Computed values

With DFT (r2SCAN), we obtain for Hf2TiCN2 (Imm2) a theoretical band gap Eg of 0.00 eV.
Calculations on Cs4F2ICl (P4/m) with DFT (PBEsol) yield a theoretical band gap Eg of 3.19 eV.
Calculations on PdSeS (Pca2_1) (biaxial ε∥ = -0.8%, (001) plane) with DFT (PBE) yield a theoretical band gap Eg of 0.00 eV. Measurements on unstrained PdSeS (PdS2 type) find a band gap of 0.65 eV.
Calculations on Cs2NaBiI6 (Fm-3m) (-0.75% biaxial strain in the (111) plane) with revPBE+D3(BJ) yield a theoretical band gap Eg of 2.00 eV.
With BLYP, we obtain for ordered Ga0.5Al0.5Sb (P-4m2) (pressure: 4 GPa) a theoretical band gap Eg of 0.43 eV.
With hybrid DFT (HSE06), we obtain for CuAlCl4 (P2/m) (+1.2% uniaxial strain along [100]) a theoretical band gap Eg of 3.58 eV. In experiments on unstrained CuAlCl4 (P-42c), the optical gap is 4.39 eV (powder, diffuse reflectance).
Calculations on Ti3CrMo2N6 (P-6) (biaxial ε∥ = -1.5%, (0001) plane) with RPBE yield a theoretical band gap Eg of 0.00 eV.
Calculations on WSi3O8 (C2/m) with DFT (r2SCAN) (remark: doubtful: so small a gap may close between the k-points) yield a theoretical band gap Eg of 0.04 eV.